DFT results

1. Sn3P4 (P-43m, no. 215): r2SCAN (remark: without LO-TO splitting) highest phonon wavenumber at q = 0 (without LO–TO splitting) 321 cm^-1
2. MgMo2O4 (Fd-3m, no. 227), P = 3 GPa: r2SCAN (remark: without LO-TO splitting) highest phonon wavenumber at q = 0 (without LO–TO splitting) 764 cm^-1
3. Zr4AuCu (I422): EAM (force field) (remark: without LO-TO splitting) highest phonon wavenumber at q = 0 (without LO–TO splitting) 219 cm^-1
4. AgIr7 (P4/mmm, no. 123), (110) biaxial strain, ε∥ = -1.5%, ε⊥ = 0: PBEsol (remark: without LO-TO splitting) highest phonon wavenumber at q = 0 (without LO–TO splitting) 225 cm^-1
5. ReSTe (F-43m, no. 216): PET-OMat-S (machine-learned potential) (remark: without LO-TO splitting) highest phonon wavenumber at q = 0 (without LO–TO splitting) 436 cm^-1
6. ZrTiLiIn (P4mm): PBEsol (remark: without LO-TO splitting) highest phonon wavenumber at q = 0 (without LO–TO splitting) 444 cm^-1
7. Te2O3F2 (P-1, no. 2), +2% equibiaxial strain in (001): PET-MAD-S 1.6+D3(BJ) (machine-learned potential) (remark: without LO-TO splitting) highest phonon wavenumber at q = 0 (without LO–TO splitting) 736 cm^-1
8. RbSnH (P21/m, no. 11): PBEsol (remark: without LO-TO splitting) highest phonon wavenumber at q = 0 (without LO–TO splitting) 1487 cm^-1
9. fergusonite lutetium niobate (C2/c, no. 15): HSE06 (remark: without LO-TO splitting) highest phonon wavenumber at q = 0 (without LO–TO splitting) 832 cm^-1
10. Cu2ZnSnO4 (C2/m): rigid-ion Morse (force field) (remark: without LO-TO splitting) highest phonon wavenumber at q = 0 (without LO–TO splitting) 851 cm^-1
11. ordered CsBr0.75I0.25 (Cmmm, no. 65): r2SCAN (remark: without LO-TO splitting) highest phonon wavenumber at q = 0 (without LO–TO splitting) 80 cm^-1
12. CsCd2 (Imma, no. 74): PET-OMat-S (machine-learned potential) (remark: without LO-TO splitting) highest phonon wavenumber at q = 0 (without LO–TO splitting) 77 cm^-1
13. SrPdCuGe2 (I-4m2, no. 119), P = 16 GPa: LDA (remark: without LO-TO splitting) highest phonon wavenumber at q = 0 (without LO–TO splitting) 292 cm^-1
14. InGa5B2Sb8 (R3m), -3% uniaxial strain along [11-20]: PBEsol (remark: without LO-TO splitting) highest phonon wavenumber at q = 0 (without LO–TO splitting) 537 cm^-1
15. L12 Pt3In (Pm-3m, no. 221), +2.4% uniaxial deformation along [001]: PBEsol (remark: without LO-TO splitting) highest phonon wavenumber at q = 0 (without LO–TO splitting) 186 cm^-1
16. YZr2Rh (P4mm, no. 99): PBEsol (remark: without LO-TO splitting) highest phonon wavenumber at q = 0 (without LO–TO splitting) 192 cm^-1
17. Li2HgSnSeTe3 (Cm), +2.4% uniaxial strain along [010], other dimensions held: PBEsol (remark: without LO-TO splitting) highest phonon wavenumber at q = 0 (without LO–TO splitting) 353 cm^-1
18. BeCd2ZnS4 (R3m, no. 160), +2.4% uniaxial deformation along [11-20]: PBEsol (remark: without LO-TO splitting) highest phonon wavenumber at q = 0 (without LO–TO splitting) 602 cm^-1
19. Ta3Ir5 (Amm2, no. 38), P = 12 GPa: HSE06 (remark: without LO-TO splitting) highest phonon wavenumber at q = 0 (without LO–TO splitting) 233 cm^-1
20. Cs2KAuF6 (Fm-3m, no. 225): LDA (remark: doubtful: the cells may be in different spin or electronic states, so their differences needn't come from the stated change; without LO-TO splitting) highest phonon wavenumber at q = 0 (without LO–TO splitting) 506 cm^-1
21. MgRh5 (R32, no. 155), P = 12 GPa: HSE06 (remark: without LO-TO splitting) highest phonon wavenumber at q = 0 (without LO–TO splitting) 361 cm^-1
22. Cd2MgSeTe2 (Cm, no. 8): PBEsol (remark: without LO-TO splitting) highest phonon wavenumber at q = 0 (without LO–TO splitting) 276 cm^-1
23. BaNi2P2 (I4/mmm, no. 139), +3.6% equibiaxial strain in (001): PBEsol (remark: without LO-TO splitting) highest phonon wavenumber at q = 0 (without LO–TO splitting) 329 cm^-1
24. ordered Cd0.25Zn0.75Te (P-4m2, no. 115): HSE06 (remark: without LO-TO splitting) highest phonon wavenumber at q = 0 (without LO–TO splitting) 192 cm^-1
25. LiOsF6 (P312, no. 149): GAM (remark: without LO-TO splitting) highest phonon wavenumber at q = 0 (without LO–TO splitting) 640 cm^-1
26. Ba4S3O (C2/m, no. 12): r2SCAN (remark: without LO-TO splitting) highest phonon wavenumber at q = 0 (without LO–TO splitting) 283 cm^-1
27. NaAgPtH6 (P312, no. 149): PBEsol (remark: without LO-TO splitting) highest phonon wavenumber at q = 0 (without LO–TO splitting) 2020 cm^-1
28. ordered Ta0.5Nb0.5C (P-6m2, no. 187): r2SCAN (remark: without LO-TO splitting) highest phonon wavenumber at q = 0 (without LO–TO splitting) 681 cm^-1
29. Rh2FeAl (P4/mmm, no. 123): MACE-MPA-0 (machine-learned potential) (remark: without LO-TO splitting) highest phonon wavenumber at q = 0 (without LO–TO splitting) 293 cm^-1
30. BaSbO3 (R3, no. 146): MACE-MPA-0 (machine-learned potential) (remark: without LO-TO splitting) highest phonon wavenumber at q = 0 (without LO–TO splitting) 644 cm^-1; vs experiment: BaSbO3 (breathing-distorted cubic perovskite, Fm-3m): highest zone-centre phonon 672 cm⁻¹ (powder, Raman scattering)
31. ordered Si0.4375Ge0.5625 (P3m1, no. 156), +1.6% uniaxial deformation along [0001]: PET-OMat-S (machine-learned potential) (remark: without LO-TO splitting) highest phonon wavenumber at q = 0 (without LO–TO splitting) 463 cm^-1
32. K2PtTe2 (Cmc21, no. 36): PBEsol (remark: without LO-TO splitting) highest phonon wavenumber at q = 0 (without LO–TO splitting) 186 cm^-1